When SrTiO3 (space group Imma) (-1.5% uniaxial strain along [100]) is calculated with GGA-PBEsol, the calculated bandgap energy is 1.9 eV. When unstrained SrTiO3 (perovskite) is measured, the band gap is 3.2 eV (approximate value).
When rhombohedral ordered Hf0.5Zr0.5O2 (space group R-3m, No. 166) is calculated with HSE06@PBE, the calculated bandgap energy is 5.5 eV.
We ran GFN1-xTB (tight binding) on 3R-NbS2 (space group R3m) and found that its calculated bandgap energy is 0.0 eV. Experimentally, NbS2 (P63/mmc) has a band gap of 0 eV (a metal, no gap).
When hieratite (potassium hexafluorosilicate) (uniaxial strain ε = +1.6% along [001]) is calculated with HSE06@PBE, the calculated bandgap energy is 9.4 eV. In the lab, unstrained K2SiF6 (Fm-3m) shows an optical gap of 9.6 eV (powder, 7.3 K, exciton peak in synchrotron VUV luminescence excitation spectrum).